DFT results

Task: estimate the DFT-LDA result for Cu₄BiSb₃S₈ (Pm, monoclinic).
Answer: computed band-gap energy 0.5 eV

Task: estimate the PBE0@PBE result for the (101̄0) surface plane of w-BN (slab thickness = 8.8 Å).
Answer: computed band-gap energy 5.9 eV
In experiments on bulk BN (phase not stated), the band gap is 6.4 eV (300 K, indirect).

Task: estimate the DFT (PBE) result for MoP2 (Cmc21).
Answer: computed band-gap energy 0.0 eV
In experiments on it, the band gap is 0 eV (orthorhombic Cmc21, metallic, no gap).

Task: estimate the HSE06@PBE result for a sheet of GaAlTe2 (P3m1) (2 layers).
Answer: computed band-gap energy 1.6 eV

Task: estimate the rVV10 result for a sheet of WMoS₂Te₂ (Cm, monoclinic) (layer number N = 1).
Answer: computed band-gap energy 1.1 eV

Task: estimate the vdW-DF-cx result for a sheet of ordered GeS₀.₅Se₀.₅ (P2₁/m, monoclinic) (3-layer).
Answer: computed band-gap energy 1.1 eV
Experimentally, bulk GeS0.5Se0.5 (alloy, Pnma) has a band gap of 1.38 eV (polarised absorption and photoreflectance).

Q: What does HSE06@PBE give for the (001) surface of Na4ZnCdS4 (I222) (5.4 Å film)?
A: The computed band-gap energy is 3.2 eV.

Q: What does HSE06@PBE give for the (100) surface of Li2CaGeO4 (I-42m) (10.3 Å film)?
A: The computed band-gap energy is 5.3 eV.

Q: What does HSE06 hybrid DFT give for the (100) surface of Te5Se (C2) (17.6 Å film)?
A: The computed band-gap energy is 0.9 eV.

Q: What does HSE06@PBE give for the (001) surface of SnS2 (Fd-3m) (7.8 Å film)?
A: The computed band-gap energy is 1.9 eV.
In experiments on bulk SnS2 (P-3m1), the band gap is 2.29 eV (300 K, piezoreflectance).

Task: estimate the r2SCANh result for the (100) surface of Pb3STe2 (I4/mmm) (8.9 Å film).
Answer: computed band-gap energy 1.3 eV

Q: What does PBE0@PBE give for a sheet of HfSSe (P3m1, trigonal) (4-layer)?
A: The computed band-gap energy is 2.1 eV.

Task: estimate the r2SCAN meta-GGA result for Al3GaN4 (P3m1).
Answer: computed band-gap energy 4.0 eV
In the lab, Al0.75Ga0.25N (alloy, wurtzite, P63mc) shows a band gap of 5.25 eV (film, 300 K, deep-UV photoluminescence).

Task: estimate the HSE06 hybrid DFT result for alpha-cristobalite SiO2 (P41212).
Answer: computed band-gap energy 7.4 eV
As measured, SiO2 (quartz, P3121) has a band gap of 9.0 eV (approximate).

Q: What does DFT (PBE) give for the (001) surface plane of C49 HfGe₂ (slab thickness = 9.3 Å)?
A: The computed band-gap energy is 0.0 eV.
In experiments on bulk HfGe2 (Cmcm), the band gap is 0 eV (a metal, no gap).

Q: What does HSEsol give for the (010) surface of NaLi2Sc3N3Cl3 (Cm) (15.0 Å film)?
A: The computed band-gap energy is 3.9 eV.

Q: What does r2SCAN meta-GGA give for the (112̄0) surface plane of ordered Mg₀.₅Cd₀.₅Te (R3m, rhombohedral) (slab thickness = 6.9 Å)?
A: The computed band-gap energy is 2.3 eV.

Task: estimate the DFT (PBEsol) result for the (11-20) surface of NbBSi2 (R3m) (6.2 Å film).
Answer: computed band-gap energy 0.0 eV

Q: What does AM05 give for beta-HGaO2 (Pmn21)?
A: The computed band-gap energy is 2.9 eV.
Measurements on HGaO2 (α, orthorhombic, Pnma) find an optical gap of 5.27 eV (direct allowed, sol-gel film on quartz annealed at 300 C, UV-VIS absorption).

Q: What does DFT-LDA give for the (110) surface plane of TiTaGe₂Si₂ (F222, orthorhombic) (slab thickness = 6.3 Å)?
A: The computed band-gap energy is 0.0 eV.

Task: estimate the HSE06 hybrid DFT result for YAlSc4In2N8 (C2/m).
Answer: computed band-gap energy 2.3 eV

Task: estimate the SCAN result for GeCSi6 (Cm).
Answer: computed band-gap energy 0.0 eV

Q: What does r2SCAN+rVV10 give for the (100) surface plane of TiSi (Cmmm, orthorhombic) (slab thickness = 10.8 Å)?
A: The computed band-gap energy is 0.0 eV.
In the lab, bulk TiSi (Pnma) shows a band gap of 0 eV (metallic, no gap).

Q: What does DFT (PBE) give for the (112̄0) surface plane of LaYO₃ (P3m1, trigonal) (slab thickness = 7.6 Å)?
A: The computed band-gap energy is 2.9 eV.